CoCdSb₂S₂ (Pm), phosphorus dopant on a sulfur site (PS) (next to 2 Cd, 1 Co and 1 Sb), 1 out of 8; DFT-LDA; lattice constant a: 5.147 Å; lattice constant b: 3.725 Å; lattice constant c: 6.203 Å; mean distance from the doped site to its 4 nearest neighbours: 2.440 Å; change in volume per atom: -0.147 %
nickel monosilicide (Pmmn); r2SCAN meta-GGA; lattice constant a: 2.991 Å; lattice constant b: 3.251 Å; lattice constant c: 4.662 Å; vs observed: a = 3.021 Å (synchrotron powder XRD, on the paper's own axes)
ThSbTe (P4/nmm), yttrium dopant on a thorium site (YTh), 1 out of 8; r2SCAN meta-GGA; lattice constant a: 4.433 Å; lattice constant c: 9.182 Å; mean distance from the doped site to its 9 nearest neighbours: 3.270 Å; change in volume per atom: -0.698 %
InGa₃Se₄ (P3m1), germanium dopant on a gallium site (GeGa) (site 2 of 3), 1 out of 12; PBE+D3(BJ); lattice constant a: 3.853 Å; lattice constant c: 16.20 Å; mean distance from the doped site to its 4 nearest neighbours: 2.547 Å; change in volume per atom: 0.507 %
Cu₂NF (P4̄m2), oxygen dopant on a nitrogen site (ON), 1 out of 8; GGA-PBEsol; lattice constant a: 2.890 Å; lattice constant c: 5.526 Å; mean distance from the doped site to its 4 nearest neighbours: 1.913 Å; change in volume per atom: 0.681 %
gallium orthotantalate (Pmc2₁); GGA-PBE; lattice constant a: 3.034 Å; lattice constant b: 5.000 Å; lattice constant c: 9.989 Å; density: 6.896 g/cm³; mean distance to the nearest neighbour: 1.953 Å; shortest distance between two atoms: 1.940 Å
MgZnO2 (P3m1), Cl substituting for O (site 1 of 6), 16.7% Cl; r2SCAN meta-GGA; lattice constant a: 3.315 Å; lattice constant c: 16.77 Å; mean distance from the doped site to its 4 nearest neighbours: 2.618 Å; change in volume per atom: 12.47 %
Nb2CN (Pm), B substituting for C (site 1 of 3), 1 in 6; GGA-PBEsol; lattice constant a: 4.421 Å; lattice constant b: 4.421 Å; lattice constant c: 7.005 Å; mean distance from the doped site to its 6 nearest neighbours: 2.232 Å; change in volume per atom: 0.679 %
Pb₅S₃Se₂ (R3̄m); r2SCAN meta-GGA; lattice constant a: 4.282 Å; lattice constant c: 52.44 Å; density: 7.718 g/cm³; mean distance to the nearest neighbour: 3.020 Å; shortest distance between two atoms: 2.996 Å
Ba₂TiSnO₆ (P4mm); GGA-PBEsol; lattice constant a: 5.708 Å; lattice constant c: 4.128 Å
Ga₂NAs (P3m1), germanium dopant on an arsenic site (GeAs) (site 1 of 4), dopant: Ge, 25%; GGA-PBE; lattice constant a: 3.597 Å; lattice constant c: 24.56 Å; mean distance from the doped site to its 4 nearest neighbours: 2.453 Å; change in volume per atom: -0.881 %
Y₂Sc₂In₃N₇ (Imm2); r2SCAN meta-GGA; lattice constant a: 3.317 Å; lattice constant b: 4.739 Å; lattice constant c: 22.96 Å
Ta₂Se₅ (Pbam); GGA-PBEsol; lattice constant a: 6.180 Å; lattice constant b: 15.99 Å; lattice constant c: 3.972 Å
In₃NAs₂ (P3m1), carbon dopant on a nitrogen site (CN), 1 out of 4; r2SCAN meta-GGA; lattice constant a: 4.019 Å; lattice constant c: 10.22 Å; mean distance from the doped site to its 4 nearest neighbours: 2.297 Å; change in volume per atom: -0.226 %
Hf2CN (P4/mmm), O substituting for N, 1 in 8; GGA-PBE; lattice constant a: 3.250 Å; lattice constant c: 4.586 Å; mean distance from the doped site to its 6 nearest neighbours: 2.368 Å; change in volume per atom: 0.124 %
In₂GaAlSb₄ (Pmm2), zinc dopant on a gallium site (ZnGa), 1 out of 4; GGA-PBEsol; lattice constant a: 4.444 Å; lattice constant b: 8.927 Å; lattice constant c: 6.351 Å; mean distance from the doped site to its 4 nearest neighbours: 2.630 Å; change in volume per atom: -0.427 %
Mg7V (Fm-3m), Na substituting for Mg (next to 12 Mg), 3.57% Na; GGA-PBE (remark: not the ground state); lattice constant a: 8.863 Å; mean distance from the doped site to its 12 nearest neighbours: 3.164 Å; change in volume per atom: 0.862 %
epsilon-tantalum(III) nitride (P6̄2m); GGA-PBEsol; lattice constant a: 5.185 Å; lattice constant c: 2.897 Å; density: 14.40 g/cm³; mean distance to the nearest neighbour: 2.078 Å; shortest distance between two atoms: 2.039 Å; vs observed: a = 5.191, c = 2.906 Å (ε, hexagonal), density = 13800 kg/m³, or 13.8 g/cm³ (ε, hexagonal)
GaAl₇N₈ (Pmm2); GGA-PBEsol; lattice constant a: 3.107 Å; lattice constant b: 6.213 Å; lattice constant c: 8.779 Å
Ga2S3 (Imm2); DFT-LDA; lattice constant a: 3.627 Å; lattice constant b: 10.91 Å; lattice constant c: 5.202 Å; density: 3.801 g/cm³; mean distance to the nearest neighbour: 2.251 Å; shortest distance between two atoms: 2.212 Å; vs observed: Ga2S3 (monoclinic, Cc): density = 3.7 g/cm³ (298 K)
calcium monosulfide (R3̄m), +1.2% biaxial strain in the (111) plane; GGA-PBE; lattice constant a: 4.086 Å; lattice constant c: 9.828 Å
B-Ta2O5 (C2/c), N substituting for O (site 1 of 3), 10% N; r2SCAN meta-GGA; lattice constant a: 13.01 Å; lattice constant b: 4.878 Å; lattice constant c: 5.549 Å; mean distance from the doped site to its 2 nearest neighbours: 1.986 Å; change in volume per atom: 1.660 %
In₂Ga₂As₃P (Fmm2), -1% biaxial strain in the (010) plane, {100} in the parent tetragonal cell; GGA-PBEsol; lattice constant a: 8.113 Å; lattice constant b: 8.279 Å; lattice constant c: 11.58 Å
Mo₂SSe₃ (P3m1), phosphorus dopant on a sulfur site (PS) (site 2 of 2), 1 out of 6; PBE+D3(BJ); lattice constant a: 3.251 Å; lattice constant c: 24.89 Å; mean distance from the doped site to its 3 nearest neighbours: 2.415 Å; change in volume per atom: -0.524 %